First-principles data

When hexagonal gadolinium oxide in P-3m1 (uniaxially strained by +2.4% along [0001], zero transverse strain) is calculated with r²SCAN, the magnetic moment per atom is 2.80 Bohr magnetons per atom.

When MnFeCo2Ni4 in Pmm2 (-1% strain applied along the [100] axis) is calculated with PBE, the magnetic moment per atom is 1.41 Bohr magnetons per atom.

When ZrCo3B4 in P6_3/m is calculated with PBE, the magnetic moment per atom is 0.00 Bohr magnetons per atom.

When CoCu in Cmmm is calculated with PBE, the magnetic moment per atom is 0.80 Bohr magnetons per atom.

We ran PBE+U on Na4V7NiO16 in Pm and found that its magnetic moment per atom is 0.39 Bohr magnetons per atom.

When BaCaVO4 in I4mm is calculated with r2SCAN+rVV10, the magnetic moment per atom is 0.14 Bohr magnetons per atom.

When KSr3V4O12 in P2 is calculated with r²SCAN, the magnetic moment per atom is 0.15 Bohr magnetons per atom.

We ran PBEsol on NaLiCr2F8 in Immm (under biaxial strain of +1.6% in the (100) plane) and found that its magnetic moment per atom is 0.50 Bohr magnetons per atom.

When Ru5Co in P-3m1 (-1.5% biaxial strain in the (0001) plane) is calculated with PBE, the magnetic moment per atom is 0.19 Bohr magnetons per atom.

We ran PBE on L12 Fe3Ga in Pm-3m (spins ferromagnetic) and found that its magnetic moment per atom is 1.75 Bohr magnetons per atom.

When CsCl-type CoFe (at a pressure of 5 GPa) is calculated with PBE, the magnetic moment per atom is 2.25 Bohr magnetons per atom. In experiments on CoFe (ordered CsCl type, Pm-3m) at ambient pressure, the saturation moment per atom is 2.5 μB (298 K, atomically ordered, approximate value).

When KNiP3O9 in R3 (+0.75% biaxial strain in the (11-20) plane) is calculated with PBE, the magnetic moment per atom is 0.14 Bohr magnetons per atom.

When FePt (iron platinum) in Pm-3m is calculated with PBE (remark: not the ground state), the magnetic moment per atom is 1.72 Bohr magnetons per atom. Experimentally, FePt (P4/mmm) has a saturation moment per atom of 1.7 μB (magnetization).

When PbCr3O4F6 in Fm-3m is calculated with PBE+U, the magnetic moment per atom is 0.43 Bohr magnetons per atom.

When NaFeNbO4 in P4322 is calculated with PBE+U, the magnetic moment per atom is 0.00 Bohr magnetons per atom.

We ran PBE on LaFe4Sn2 in P42/mnm and found that its magnetic moment per atom is 1.26 Bohr magnetons per atom.

When BaMn2B2O6 in I4/mcm is calculated with r²SCAN, the magnetic moment per atom is 0.00 Bohr magnetons per atom.

We ran LDA on TiAl3O6 in R3 (under biaxial strain of +2.25% in the (0001) plane) and found that its magnetic moment per atom is 0.10 Bohr magnetons per atom.

When AgNiAlF6 in P321 is calculated with r²SCAN, the magnetic moment per atom is 0.22 Bohr magnetons per atom.

When NbMoO5 in Amm2 (lattice fixed to that of VMoO5) is calculated with PBE, the magnetic moment per atom is 0.08 Bohr magnetons per atom.

When MnFe2CoNi12 in R-3m is calculated with optB88-vdW, the magnetic moment per atom is 1.09 Bohr magnetons per atom.

When Ru3Co6Cu5 in P3m1 (+0.5% strain applied along the [0001] axis) is calculated with PBEsol, the magnetic moment per atom is 0.55 Bohr magnetons per atom.

When Cs2NiF5 in C2/m is calculated with PBE+U, the magnetic moment per atom is 0.00 Bohr magnetons per atom.

When LuVHg in Fmm2 (under biaxial strain of -3% in the (010) plane) is calculated with HSE06, the magnetic moment per atom is 0.00 Bohr magnetons per atom.

We ran PBEsol on PtNiCu3 in R3m (under biaxial strain of +1% in the (0001) plane) and found that its magnetic moment per atom is 0.09 Bohr magnetons per atom.

We ran r²SCAN on AgCrS2O8 in C2/m and found that its magnetic moment per atom is 0.25 Bohr magnetons per atom.

We ran rev-vdW-DF2 on AgMoP2Se6 in C2 and found that its magnetic moment per atom is 0.30 Bohr magnetons per atom.

We ran PBE on PdNi3 in R-3m (ferromagnetic order) and found that its magnetic moment per atom is 0.55 Bohr magnetons per atom. Experiment gives Ni0.75Pd0.25 (alloy, Fm-3m) a saturation moment per atom of 0.59 μB.

We ran PBEsol on K2ReI6 (potassium hexaiodorhenate) in Fm-3m (remark: not the ground state) and found that its magnetic moment per atom is 0.33 Bohr magnetons per atom.

We ran RPBE on Fe3Co6InAl2 in Immm and found that its magnetic moment per atom is 1.26 Bohr magnetons per atom.

We ran HSEsol on CdI2-type iron(II) bromide and found that its magnetic moment per atom is 1.33 Bohr magnetons per atom. In the lab, it shows a saturation moment per atom of 1.416 μB (in a saturating field, 4.2 K, magnetization above the metamagnetic transition at 3.15 T).

We ran LDA on MnS (manganese sulfide) in P4/nmm (at a pressure of 2 GPa) and found that its magnetic moment per atom is 0.52 Bohr magnetons per atom.